Calculated properties

PBE predicts that TiZr₂NbSi₈ (Pmm2) has an average DOS within approximately ±0.4 eV of the Fermi level of 0.351 states/eV per atom. LDA predicts that Ge₅C₇ (Cm) has an average DOS within approximately ±0.4 eV of the Fermi level of 0.103 states/eV per atom. AM05 gives Ti3CrMo2N6 (P-6) (+1.5% biaxial strain in the (0001) plane) an average DOS within approximately ±0.4 eV of the Fermi level of 0.320 states/eV per atom, a spin polarization around the Fermi energy of 15.40 %, a maximum atom-resolved spin moment of 0.329 μB, an E(ε) − E(0) of 8.379 meV atom⁻¹ and an average in-plane stress (tensile positive) of 9.082 GPa. LDA gives TiMoSi₄ (Cmme) (remark: doubtful) an average DOS within approximately ±0.4 eV of the Fermi level of 0.358 states/eV per atom. r2SCAN gives Pd₉In₂Sn (P3̄m1) (remark: doubtful) an average DOS within approximately ±0.4 eV of the Fermi level of 0.542 states/eV per atom. r²SCAN+rVV10 gives TaW₂MoS₈ (P6̄m2) an average DOS within approximately ±0.4 eV of the Fermi level of 0.167 states/eV per atom. LDA predicts that CsMn₂P₂ (I4/mmm) (antiferromagnetic order between adjacent (110) planes) has an average DOS within approximately ±0.4 eV of the Fermi level of 0.947 states/eV per atom and a maximum atom-resolved spin moment of 1.903 μB. Measurements on CsMn2P2 (I4/mmm) find an ordered moment of 2.94 μB (for Mn, at 3.5 K, by neutron diffraction, on a powder). r2SCAN predicts that HfZrNb2O8 (C222) (remark: doubtful) has an average DOS within approximately ±0.4 eV of the Fermi level of 0.500 states/eV per atom.